DFT results

compound & space group & system & method & result & measured \\
\hline
lead monotelluride (PbTe) & P6$_{3}$/mmc & (11$\bar{2}$0) slab, slab thickness = 11.2 Å & HISS & electron affinity 4.34 eV & PbTe (Fm-3m): electron affinity = 4.6 eV (photoemission) \\
Sr2Ir2GaGe & P4mm & In substituting for Ge, 1 in 4 & DFT-LDA & density of states within about 0.4 eV of the Fermi level 0.450 states/eV per atom & - \\